DFT results

rev-vdW-DF2 predicts that Li2HfF6 (P-31m) (at 9 GPa) has a volume of 9.9 Å³/atom. In the lab, Li2HfF6 (P-31m) at ambient pressure shows a volume of 11.06 Å³/atom (293 K, diffraction). sX-LDA gives tetragonal NpF4 (I4_1/amd, no. 141) a magnetic moment of 0.60 μB/atom. r2SCAN+SOC gives rhombohedral BaZrP2 (R-3m, no. 166) a formation energy of -1.36 eV/atom. PBEsol predicts that Ga7N3Sb2As2 (P1) has a density of states within about 0.4 eV of the Fermi level of 0.115 states/eV per atom. vdW-DF-cx gives orthorhombic BaVSSe2 (Amm2, no. 38) (FM ordering) a magnetic moment of 0.16 μB/atom. r2SCAN0 gives orthorhombic ordered Si0.75Ge0.25C (Amm2, no. 38) (at 6 GPa) a theoretical band gap of 3.76 eV. PBEsol gives trigonal ordered Hf0.25Zr0.75S0.25Te1.75 (P3m1, no. 156) (remark: doubtful: it includes the strain energy of another functional's geometry) a formation energy of -0.94 eV/atom. PET-MAD-S 1.6 (machine-learned potential) gives monoclinic ordered ScNbFeSi0.5Ge1.5 (Cm, no. 8) ((100) biaxial strain, ε = +0.75%) a volume of 16.0 Å³/atom. r2SCAN+D3(BJ) gives trigonal SiSe2 (P-3m1, no. 164) a density of 4.791 g/cm³, a mean distance to the nearest neighbour of 2.459 Å, a lattice constant a of 3.478 Å, a lattice constant c of 6.156 Å and a mean distance from the Se site to its 3 nearest neighbours of 2.459 Å. Experiment gives SiSe2 (phase not stated) a density of 3.665 g/cm³. r2SCAN predicts that cubic KB6 (Pm-3m, no. 221) has a density of 2.309 g/cm³, a mean distance to the nearest neighbour of 1.879 Å, a lattice constant a of 4.213 Å and a mean distance from the K site to its 24 nearest neighbours of 3.094 Å. Measurements on KB6 (Pm-3m) find a density of 2.29 g/cm³ (CaB6 type, cubic, liquid displacement) and a = 4.232 Å. MACE-MPA-0 (machine-learned potential) predicts that orthorhombic CuGa2Te4 (Aem2, no. 39) has a shear modulus (Hill average) of 13.76 GPa, a Young's modulus (Hill average) of 35.41 GPa, a highest zone-centre vibration of the computed cell of 195.2 cm⁻¹, an energy relative to the I-42m order of -3.174 meV/atom, a Poisson's ratio (Hill average) of 0.287 and a longitudinal speed of sound in a polycrystal of 2.877 km/s. r2SCAN predicts that trigonal HfMoSi2C4 (P3m1, no. 156) has a formation energy of 0.07 eV/atom. rev-vdW-DF2 gives trigonal SnAs4Se7 (P-3m1, no. 164) (+2.4% strain along the [11-20] axis, no transverse cell relaxation) (remark: doubtful: the gap is so narrow that the bands may be crossed or inverted) a theoretical band gap of 0.10 eV. PBEsol predicts that rhombohedral PbMgSSe (R3m, no. 160) (ordered, space group R3m, 25% unlike pairs) has a formation energy of -0.90 eV/atom. v2-sregTM gives V2MoO8 (Cmm2) a theoretical smallest direct gap of 1.403 eV. rev-vdW-DF2 gives monoclinic HfPt2Se6 (C2/m, no. 12) (remark: doubtful) an extinction coefficient at 589 nm of 2.029. LDA predicts that tetragonal ordered ScHf2.5Zr0.5N4 (I4/mmm, no. 139) (at 6 GPa) has a theoretical band gap of 0.00 eV. PBEsol+SOC predicts that CeAuOS (Cmme) (+5.4% shear strain between [010] and [001]) has a density of states within about 0.2 eV of the Fermi level of 1.724 states/eV per atom, a largest spin moment on one atom of 0.642 μB and a largest orbital moment on one atom, in size of 0.714 μB. r2SCAN gives orthorhombic Ag2Cu7 (Immm, no. 71) a formation energy of 0.06 eV/atom. HSE06 predicts that rhombohedral Pb3ZnS4 (R-3m, no. 166) has a theoretical smallest direct gap of 0.950 eV and a hole mass (harmonic mean over directions) of 0.201 m_e. LDA predicts that rhombohedral MnNi2Al4 (R-3m, no. 166) has a density of states within about 0.2 eV of the Fermi level of 0.682 states/eV per atom, a spin polarisation near the Fermi level of -66.30 % and a largest spin moment on one atom of 1.635 μB. PBEsol+SOC predicts that cubic V3Ag (Pm-3m, no. 221) has a density of states within about 0.2 eV of the Fermi level of 1.685 states/eV per atom and a mean Fermi velocity of 2.338 10⁵ m/s. PET-MAD-S 1.6 (machine-learned potential) gives tetragonal Pd5Ag2As (I4/mmm, no. 139) (remark: doubtful: it relaxed to a cell whose proportions differ from the given one's by over 8%) a volume of 15.5 Å³/atom. N12 gives trigonal Cu2CrGaO4 (P-3m1, no. 164) (parallel spins) (remark: doubtful: the cell isn't fully relaxed) a theoretical band gap of 0.93 eV. Measurements on CuGa0.5Cr0.5O2 (alloy, rhombohedral delafossite, R-3m) find a band gap of 2.86 eV (film, 10 K, UV-Vis transmittance). SG4 gives orthorhombic La4Ir3Zn (Pmm2, no. 25) (+1.5% [100] uniaxial strain) a volume of 23.8 Å³/atom. HSE06 predicts that rhombohedral PtAgSn6 (R-3, no. 148) has a theoretical band gap of 0.00 eV. PET-MAD-S 1.6 (machine-learned potential) gives Ga4NPSb2 (R3m) a volume of 22.1 Å³/atom. LDA predicts that monoclinic Si4H8N2S2 (C2/c, no. 15) ((100) biaxial strain, ε = -1%) has an electron effective mass of 0.97 m_e. r2SCAN+rVV10 gives rhombohedral HfGaS2 (R-3m, no. 166) a theoretical band gap of 0.00 eV. r2SCAN+D3(BJ) gives C10F8 (P21/c) a theoretical band gap of 3.25 eV. r2SCAN gives Cd2Be4Se3Te3 (P3m1) a lowest optical phonon at the zone centre (negative if imaginary) of 25.93 cm⁻¹. DD-PBE0 predicts that tungsten bronze K2LaNb5O15 has a theoretical smallest direct gap of 3.871 eV.